First-principles data

LaCoCu2 (R3m)
functional: BLYP
volume: 19 Å³ per atom

Ga3Al5 (Cmmm)
functional: DFT-PBEsol
density of states within about 0.2 eV of the Fermi level: 0.406 states/eV per atom

Ba2SH2 (P-3m1), at 1.5 gigapascals
functional: DFT (LDA)
volume: 23 Å³ per atom

YCu3Al2 (P6/mmm)
functional: DFT-r2SCAN
density of states within about 0.2 eV of the Fermi level: 0.417 states/eV per atom
Drude plasma energy (mean over directions): 5.429 eV
Drude plasma energy (in the basal plane): 5.199 eV
Drude plasma energy (along c): 5.862 eV
resistivity times mean free path, ρλ (mean over directions): 11.18 10⁻¹⁶ Ω m²
resistivity times mean free path, ρλ (in the basal plane): 11.43 10⁻¹⁶ Ω m²

GaTe (R-3m), +0.75% uniaxial strain along [11-20]
functional: TPSS
calculated smallest direct gap: 0.531 eV
experiment: GaTe (P63/mmc): smallest direct gap 1.45 eV (film, optical transmission)

ordered YSc0.5In0.5N2 (P4/mmm)
functional: r2SCAN+rVV10
remark: doubtful: the gap is so narrow that the bands may be inverted
hole mass (harmonic mean over directions): 0.565 m_e

TaNb2Mo5 (I4/mmm), -1.5% equibiaxial strain in (001)
functional: DFT-r2SCAN
strain normal to the (001) plane: 1.132 %

MnCo2CuN (P4/mmm)
functional: DFT-r2SCAN
volume: 11 Å³ per atom